{"formula": "orthorhombic SnSe", "sg": "Pnma", "case": "two-dimensional (2D) nanosheet, 4-layer stack", "xc": "LDA", "E_vac − E_VBM [eV]": 4.59, "expt.": "SnSe (orthorhombic (GeS-type, Pnma)): ionisation energy 4.92 eV ((100) face, XPS secondary cut-off)"}
{"formula": "Mo2S3Se", "sg": "C2/m", "case": "sheet, 3 layers", "xc": "rev-vdW-DF2", "remark": "doubtful", "E_vac − E_VBM [eV]": 5.23}
{"formula": "ZnCdO2", "sg": "R3m", "case": "(11-20)-oriented surface, 3.4 Å thick film", "xc": "HSE06", "E_vac − E_VBM [eV]": 6.36}
{"formula": "Zn2SO", "sg": "P4/mmm", "case": "(110)-oriented surface, 9.5 Å thick film", "xc": "PBEsol", "E_vac − E_VBM [eV]": 5.46}
{"formula": "Pb2SeS", "sg": "P4/mmm", "case": "(110)-oriented surface, 9.2 Å thick film", "xc": "PBE0@PBE", "E_vac − E_VBM [eV]": 5.14}
{"formula": "Sn2S3Se", "sg": "P2_1/m", "case": "two-dimensional (2D) nanosheet, 2-layer stack", "xc": "rev-vdW-DF2", "E_vac − E_VBM [eV]": 6.37}
{"formula": "Zn4MgS4Se", "sg": "R3m", "case": "(11-20)-oriented surface, 7.7 Å thick film", "xc": "PBEsol", "E_vac − E_VBM [eV]": 5.98}
{"formula": "Ca3SSe2", "sg": "P-6m2", "case": "(11-20)-oriented surface, 4.1 Å thick film", "xc": "HSE06@PBE", "E_vac − E_VBM [eV]": 5.95}
{"formula": "WMoO6", "sg": "Amm2", "case": "sheet, 1 layer", "xc": "rev-vdW-DF2", "remark": "doubtful", "E_vac − E_VBM [eV]": 8.88}
{"formula": "β-RuP4", "sg": "P-1", "case": "(001)-oriented surface, 11.6 Å thick film", "xc": "r2SCAN", "E_vac − E_VBM [eV]": 5.13}
{"formula": "clinopyroxene MgGeO3", "case": "(001)-oriented surface, 10.3 Å thick film", "xc": "PBE+D3(BJ)", "E_vac − E_VBM [eV]": 6.46}
{"formula": "InGaS2", "sg": "R3m", "case": "sheet, 2 layers", "xc": "HSE06@PBE", "remark": "doubtful", "E_vac − E_VBM [eV]": 6.82}
{"formula": "AlGa2N3", "sg": "P3m1", "case": "(11-20)-oriented surface, 4.8 Å thick film", "xc": "WC", "E_vac − E_VBM [eV]": 5.37}
{"formula": "C", "sg": "Fd-3m", "case": "(110)-oriented surface, H-capped slab of thickness 7.5 Å", "xc": "PBE", "E_vac − E_VBM [eV]": 3.20}
{"formula": "Mg4ZnO5", "sg": "C2/m", "case": "(100) surface, 8.6 Å film", "xc": "WC", "E_vac − E_VBM [eV]": 4.11}
{"formula": "InGa2P3", "sg": "Imm2", "case": "(010) surface, 5.9 Å film", "xc": "WC", "E_vac − E_VBM [eV]": 5.36}
{"formula": "Ge5Si", "sg": "Imm2", "case": "(010)-oriented surface, H-capped slab of thickness 12.0 Å", "xc": "HSE06@PBE", "E_vac − E_VBM [eV]": 4.70}
{"formula": "delafossite AlAgO2", "sg": "R-3m", "case": "(11-20)-oriented surface, 5.8 Å thick film", "xc": "LDA", "E_vac − E_VBM [eV]": 5.63}
{"formula": "MgZnSe2", "sg": "P3m1", "case": "(11-20) surface, 8.3 Å film", "xc": "PBE+D3(BJ)", "E_vac − E_VBM [eV]": 6.09}
{"formula": "TiO2", "sg": "Pnma", "case": "(001)-oriented surface, 4.5 Å thick film", "xc": "PBE", "E_vac − E_VBM [eV]": 6.35, "expt.": "TiO2 (P42/mnm): ionisation energy 7.36 eV (single crystal, (001) face, photoelectron spectroscopy)"}
{"formula": "chalcopyrite CdGeP2", "case": "(110)-oriented surface, 6.1 Å thick film", "xc": "HSE06@PBE", "E_vac − E_VBM [eV]": 5.85}
{"formula": "PdPtSe2S2", "case": "two-dimensional (2D) nanosheet", "xc": "PBEsol", "remark": "doubtful", "E_vac − E_VBM [eV]": 5.71}
{"formula": "Ge3SSeTe", "sg": "P3m1", "case": "(11-20)-oriented surface, 7.9 Å thick film", "xc": "HSE06", "E_vac − E_VBM [eV]": 5.00}
{"formula": "MgP2TiS6", "sg": "C2", "case": "two-dimensional (2D) nanosheet, 2-layer stack", "xc": "r2SCAN", "remark": "not the ground state", "E_vac − E_VBM [eV]": 4.67}